{"formula": "BN", "case": "freestanding sheet", "xc": "PBE0@PBE", "computed E_g [eV]": 6.3}
{"formula": "Pb2SnS2Se", "sg": "I4mm", "xc": "r²SCAN+rVV10", "remark": "doubtful: the gap is so narrow that the bands may be crossed or inverted", "computed E_g [eV]": 0.1}
{"formula": "LaTaO4", "sg": "Cmmm", "xc": "r2SCAN meta-GGA", "computed E_g [eV]": 2.8}
{"formula": "AgCuI2", "sg": "R-3m", "xc": "GFN1-xTB (tight binding)", "computed E_g [eV]": 1.5}
{"formula": "LiSi2N3", "sg": "Cmc2_1", "case": "under +1.12% shear between [100] and [001]", "expt.": "unstrained LiSi2N3 (Cmc21): band gap 6.4 eV (powder)", "xc": "PBEsol+D3", "computed E_g [eV]": 5.2}
{"formula": "Cu5Cl4Br", "sg": "I4/mmm", "xc": "PBEsol0", "computed E_g [eV]": 2.8}
{"formula": "Ru2Pb3", "sg": "P-4c2", "xc": "r2SCAN meta-GGA", "computed E_g [eV]": 0.2}
{"formula": "AuAgI2", "sg": "R3m", "xc": "r2SCAN meta-GGA", "computed E_g [eV]": 0.6}
{"formula": "MgSnO2", "sg": "Amm2", "xc": "SCAN", "computed E_g [eV]": 0.9}
{"formula": "NaNbO3", "sg": "Pm", "expt.": "NaNbO3 (perovskite, Pbcm): band gap 3.3 eV", "xc": "HSE06 hybrid DFT", "computed E_g [eV]": 3.3}
{"formula": "Cs2AuPCl6", "sg": "P4/mmm", "xc": "optB86b-vdW", "computed E_g [eV]": 0.0}
{"formula": "AlInGa2Zn2O8", "sg": "Pm", "case": "-1.5% strain applied along the [100] axis", "xc": "DFT (PBE)", "computed E_g [eV]": 1.6}
{"formula": "Sr2ScNbO6", "sg": "I4/mmm", "xc": "WC", "computed E_g [eV]": 2.6}
{"formula": "ordered WSe1.5Te0.5", "case": "freestanding sheet", "xc": "HSE06 hybrid DFT", "computed E_g [eV]": 1.9}
{"formula": "HfZrNO", "sg": "R3m", "xc": "DFT (PBEsol)", "computed E_g [eV]": 0.0}
{"formula": "TiOsP", "sg": "P-62m", "case": "-2% biaxial strain in the (10-10) plane", "expt.": "unstrained TiOsP (C22 (Fe2P type), P-62m): band gap 0 eV (a metal, no gap)", "xc": "DFT (PBEsol)", "computed E_g [eV]": 0.0}